DFT results

formula; space group; case; method; remark; result; measured
TiNb3S8; P-3m1; -1% biaxial strain in the (0001) plane; r2SCAN+D3(BJ); -; strain perpendicular to the (0001) plane 0.430 %; -
C18H24N2O4; P-1; at 1 GPa; HSE06+D3; -; longest O bond length in the first coordination shell 1.276 Å; -
AuAg8; I4/mmm; -; PBEsol; -; cell volume per atom 16.7 A^3/atom; -
lanthanum trifluoride; P63/mmc; -1% uniaxial strain along [0001]; QSGW; -; "computed minimum direct energy gap 12.79 eV; median optical transition energy E_med 18.42 eV"; unstrained LaF3 (P-3c1): band gap = 9.7 eV
SrBi2TiO6; R3; at 12 GPa; HSE06; -; "computed minimum direct energy gap 3.955 eV; hole conductivity effective mass (directional harmonic mean) 2.340 m_0"; -
C14H14N4O4; P-1; at 4 GPa; HSE06+D3(BJ); doubtful; hole conductivity effective mass (directional harmonic mean) 6.575 m_0; -
Ti2AlC MAX phase; P63/mmc; +1.5% biaxial strain in the (10-10) plane; optPBE-vdW; -; "DOS within ~0.2 eV of EF 0.365 states/eV per atom; strain energy 6.020 meV atom⁻¹; average of the two in-plane principal stresses (tension taken as positive) 4.480 GPa"; -
carbon disulphide; P42/mnm; -; LDA; without LO-TO splitting; highest optical phonon frequency at Γ 1520 cm⁻¹; CS2 (Cmce): highest zone-centre phonon = 1530 cm⁻¹ (ATR infrared)
Ir2NbVO8; Pmmm; -; r2SCAN; doubtful: the cell isn't fully relaxed; total magnetic moment per atom 0.04 μB/atom; -
NiAl5; P-3m1; -; r2SCAN; -; "DOS within ~0.2 eV of EF 0.368 states/eV per atom; shear modulus (VRH average) 44.78 GPa; isotropic Young's modulus in the Voigt–Reuss–Hill (VRH) scheme 117.9 GPa; elastic constant C11 164.3 GPa; elastic constant C12 83.47 GPa; elastic constant C13 68.57 GPa"; -
carbon dioxide; P42/mnm; at 8 GPa; rev-vdW-DF2; -; electron effective mass m* 0.94 m_0; -
Ta2Ir3Co3; Pm; -; MVS; doubtful: the cells may be in different spin or electronic states, so their differences needn't come from the stated change; DOS within ~0.2 eV of EF 0.653 states/eV per atom; -
Ni3Au2AgGa2; Amm2; -; OFR2; -; DOS within ~0.2 eV of EF 0.562 states/eV per atom; -
C2N2S3; Pnma; at 8 GPa; rev-vdW-DF2; -; electron effective mass m* 0.65 m_0; -
Fe3Pt; P2/m; -; PBEsol; -; formation energy per atom -0.02 eV atom⁻¹; -
NbMoCu2Al4; C2; -; r2SCAN; -; "density ρ 6.036 g/cm^3; average nearest-neighbor distance 2.571 Å; unit-cell edge length a 5.194 Å; cell parameter along the b axis 15.59 Å; lattice parameter c 8.643 Å; interaxial angle β in the conventional cell 90.01 degrees"; -
yttrium oxyfluoride; R-3m; on the lattice of BiOF; DD-r2SCANH; -; computed electronic band gap 7.55 eV; -
Al5N3As2; C2; -; HSE06; doubtful; hole conductivity effective mass (directional harmonic mean) 1.423 m_0; -
Zr2N2Te; Immm; -; PBEsol; without LO-TO splitting; highest optical phonon frequency at Γ 622 cm⁻¹; -
BaGe2Te3; P-3m1; -; r2SCAN; -; electron effective mass m* 0.33 m_0; -
Y4GeSe3; P2/c; -; SevenNet-0 (machine-learned potential); -; cell volume per atom 24.6 A^3/atom; -
HfZrTaS6; -; two-dimensional crystal, +2.4% biaxial strain in its plane; AM05; -; computed electronic band gap 0.00 eV; -
Y3TaO7; Cmcm; -; HSE06; -; computed minimum direct energy gap 5.184 eV; -
Pt2RhCo4Ni; P4/mmm; -; MACE-MPA-0 (machine-learned potential); -; softest optical mode frequency at q = 0 (negative if unstable) 89.45 cm⁻¹; -
CoNi4Fe3; I4/mmm; on the lattice of CoPt4Fe3; rev-vdW-DF2; doubtful; total magnetic moment per atom 1.60 μB/atom; -
PtTaF6; C2/m; -3.6% biaxial strain in the (100) plane; TASK; -; DOS within ~0.2 eV of EF 0.505 states/eV per atom; -
chalcopyrite CuGaTe2; I-42d; -; r2SCAN; -; "unit-cell edge length a 6.032 Å; lattice parameter c 12.02 Å; density ρ 5.901 g/cm^3; average nearest-neighbor distance 2.590 Å"; a = 6 Å (chalcopyrite, 300 K), density = 5.99 g/cm³ (chalcopyrite)
Ag12In3Sn; P4/mmm; -; TM; -; DOS within ~0.4 eV of EF 0.297 states/eV per atom; -
InCrO2; C2/m; -1.5% biaxial strain in the (010) plane; PET-OMat-S (machine-learned potential); -; "strain energy 5.462 meV atom⁻¹; average of the two in-plane principal stresses (tension taken as positive) -4.569 GPa"; -
Zn2GaMg; Pmma; -1% uniaxial strain along [001]; HSE06; -; computed electronic band gap 0.00 eV; -
Zr2Te; Cmcm; +3% biaxial strain in the (010) plane, other dimensions held; r2SCAN+SOC; -; DOS within ~0.2 eV of EF 0.631 states/eV per atom; -
silver tetracyanoborate; P-43m; -; PBEsol+D3(BJ); doubtful; hole conductivity effective mass (directional harmonic mean) 3.718 m_0; -